{"compound": "orthorhombic Ta₄Cu₃PtAl₈", "space_group": "No. 71", "method": "PET-OMat-S (machine-learned potential)", "energy of formation [eV per atom]": -0.09}
{"compound": "Ca2PtZn", "space_group": "Amm2", "method": "PBE", "volume [Å³ per atom]": 24.9}
{"compound": "monoclinic ordered Mg₀.₇₅Zn₀.₂₅O", "space_group": "No. 12", "system": "neutral zinc antisite on the magnesium site (site 1 of 2), supercell of 32 atoms", "method": "HSE06@PBE", "computed widest gap near the Fermi level [eV]": 4.879, "computed gap between filled and empty levels [eV]": 4.879}
{"compound": "hexagonal WPb₂ (0001) surface", "space_group": "No. 180", "system": "5.1-Å-thick slab", "method": "LDA", "remark": "doubtful: it includes the strain energy of another functional's geometry", "surface energy [J/m²]": 0.74}
{"compound": "Ta2NbN3", "space_group": "P-62m", "system": "(10-10) surface, 18.0 Å film", "method": "PBEsol", "work function [eV]": 4.71}
{"compound": "monoclinic Hf₂CN", "space_group": "No. 12", "system": "neutral hafnium vacancy defect (site 2 of 3), 24-atom simulation cell, with respect to the elemental phases", "method": "r2SCAN", "remark": "doubtful: it includes the strain energy of another functional's geometry", "defect formation energy [eV]": 6.26}
{"compound": "trigonal TiWC (112̄0) surface", "space_group": "No. 156", "system": "7.5-Å-thick slab", "method": "PBE", "density of states within about 0.2 eV of the Fermi level [states/eV per atom]": 0.815}
{"compound": "GeSi6C6Sn", "space_group": "Cm", "system": "neutral C vacancy (site 5 of 6), 42-atom cell, from the pure elements", "method": "r2SCAN", "defect formation energy [eV]": 3.66}
{"compound": "tetragonal SiS₂", "space_group": "No. 137", "system": "sheet, 1-layer", "method": "r²SCAN+D3(BJ)", "mean distance to the nearest neighbour [Å]": 2.146, "height between the outermost atoms [Å]": 2.678, "lattice constant a [Å]": 3.353}
{"compound": "trigonal K₃NaTeSO₈", "space_group": "No. 156", "method": "revPBE+D3", "remark": "doubtful: it includes the strain energy of another functional's geometry", "energy of mixing from K3NaS2O8 and K3NaTe2O8 in the P-3m1 structure [meV/atom]": 17.28}
{"compound": "Zn", "system": "(0001) film, ~7 Å thick, outermost Zn replaced by Ag", "method": "MS2", "remark": "doubtful", "density of states within about 0.2 eV of the Fermi level [states/eV per atom]": 0.307}
{"compound": "monoclinic ZrSnSe₄", "space_group": "No. 10", "system": "tin-site antimony, (100) biaxial strain ε = -3% ({0001} in hexagonal indices), substitution fraction 1/4", "method": "PET-OMat-S (machine-learned potential)", "remark": "doubtful: it includes the strain energy of another functional's geometry", "substitution energy [eV]": 0.42}
{"compound": "half-Heusler TiCoSb", "system": "antimony-site lead, 1-in-8 replacement", "method": "LDA", "remark": "doubtful", "net spin moment of the cell [μB]": 0.293, "largest spin moment on one atom [μB]": 0.053}
{"compound": "tetragonal Ga₄PAs₂Sb", "space_group": "No. 111", "method": "r2SCAN", "elastic constant C33 [GPa]": 112.3, "elastic constant C44 [GPa]": 57.00, "Poisson's ratio (Hill average)": 0.232, "Vickers hardness (empirical estimate) [GPa]": 6.846, "longitudinal speed of sound in a polycrystal [km/s]": 5.033, "transverse speed of sound in a polycrystal [km/s]": 2.973}
{"compound": "Ta2NbC3", "space_group": "C2/m", "system": "P substituting for C (site 2 of 2), 1 in 15", "method": "r²SCAN+SOC", "remark": "doubtful: it includes the strain energy of another functional's geometry", "substitution energy [eV]": 1.76}
{"compound": "tetragonal PbWO₄", "lab value": "volume 15.28 Å³/atom (diffraction)", "method": "PBE", "volume [Å³ per atom]": 15.7}